Simulation summary

Compound & Space group & System & Method & Remark & Theoretical smallest direct gap [eV] & experimental value \\
\hline
GeS & - & isolated sheet & HSE & - & 2.646 & - \\
BaTiO3 & Amm2 & +2% uniaxial strain along [010] & HSEsol & - & 4.545 & unstrained BaTiO3 (tetragonal, P4mm): smallest direct gap 3.05 eV (single crystal, 298 K, from k^2 extrapolation, optical absorption edge) \\
CdClHO & P6$_3$mc, No. 186 & +1.2% uniaxial strain along [11-20] & GLLB-SC & - & 4.723 & - \\
C$_7$GeSi$_6$ & R3m, No. 160 & +1% uniaxial strain along [11-20] & HSE06+D3(BJ) & - & 4.082 & - \\
AlGaMgO$_4$ & Imma, No. 74 & +3% biaxial strain in the (001) plane & HSE06@PBE & - & 5.353 & - \\
HfO$_6$PbSrTi & Pmm2, No. 25 & -3.6% uniaxial strain along [100], other dimensions held & LDA & - & 2.735 & - \\
AgAsHgTe$_3$ & Cc, No. 9 & - & PBE0@PBE & - & 2.092 & - \\
rock-salt PbTe & - & - & GGA-PBE & - & 0.831 & smallest direct gap 0.32 eV (rocksalt, 300 K, direct) \\
Ge$_2$S$_5$Sb$_2$ & P-3m1, No. 164 & - & HSEsol & - & 0.647 & - \\
BaCaO6Zr2 & P4/mmm, no. 123 & - & r²SCAN & - & 4.121 & - \\
HfTiS4 & P-3m1 & - & HSEsol & - & 1.091 & - \\
In$_2$SSe & R3m, No. 160 & +1.5% uniaxial strain along [0001] & r²SCAN+D3(BJ) & - & 0.982 & - \\
GeSi2O6 & C2 & +1% biaxial strain in the (010) plane & HSE06@PBE & - & 6.423 & - \\
C$_5$GeSi$_4$ & P3m1, No. 156 & +1% biaxial strain in the (0001) plane & GGA-PBEsol & - & 2.640 & - \\
Al$_2$AsP & R3m, No. 160 & on the lattice of Al2PSb & GGA-PBEsol & - & 1.222 & - \\
Ba2BiTaO6 & C2/m & +0.5% biaxial strain in the (001) plane & PBE0@PBE & - & 4.396 & Ba2BiTaO6 (R-3): band gap 3.2 eV (film, 40 nm, optical absorption) \\
In2ClBr & - & sheet, +2% biaxial strain in its plane & HSE06@PBE & - & 3.127 & - \\
S$_5$SeSn$_3$ & - & isolated sheet & GGA-PBEsol & - & 1.108 & - \\
Ge$_5$Se$_2$Te$_3$ & R-3m, No. 166 & at 1 GPa & HSE & - & 0.474 & - \\
HfO$_3$Pb & Pm-3m, No. 221 & on the lattice of PbTiO3 & PBE0 & - & 4.143 & unstrained HfO3Pb (perovskite, Pbam): band gap 3.4 eV (optical measurement) \\
Ba$_2$CaMoO$_6$ & I4/m, No. 87 & - & HSE06@PBE & - & 4.118 & - \\
GaO$_4$V & Cmmm, No. 65 & - & LDA & - & 0.336 & - \\
Ge$_3$N$_8$Si$_2$Sn & Pm, No. 6 & +0.8% uniaxial strain along [100] & mBJ & - & 3.450 & - \\
PtSe$_2$ & - & isolated sheet & GGA-PBE & - & 1.615 & - \\
β-CSi & - & +3% uniaxial strain along [110], other dimensions held & PW91 & - & 4.252 & unstrained CSi (3C, F-43m): smallest direct gap 6.0 eV (298 K) \\
InKO$_6$Ti$_2$ & I-42m, No. 121 & at 4 GPa & PW91 & - & 1.677 & - \\
AlAs$_2$Ga$_3$P$_2$ & P-4m2, No. 115 & - & PBEsol0 & - & 2.565 & - \\
rock-salt NSc & - & - & RPBE & doubtful: the gap is so narrow that the bands may be crossed or inverted & 0.988 & smallest direct gap 2.1 eV (rock-salt) \\
CaC2-type C$_2$Sr & - & +3% uniaxial strain along [001] & r²SCAN & - & 2.797 & - \\
CdZnS2 & P3m1 & -2.4% uniaxial strain along [1-100] & HSE06@PBE & - & 2.377 & - \\
H & I4/mmm & +2.4% uniaxial strain along [001], other dimensions held & HSE & - & 11.25 & H2 (solid, P63/mmc): optical gap 10.9 eV (electronic excitation threshold at zero pressure) \\
BaHf$_2$O$_5$ & C2/m, No. 12 & - & HSE06@PBE & - & 5.685 & - \\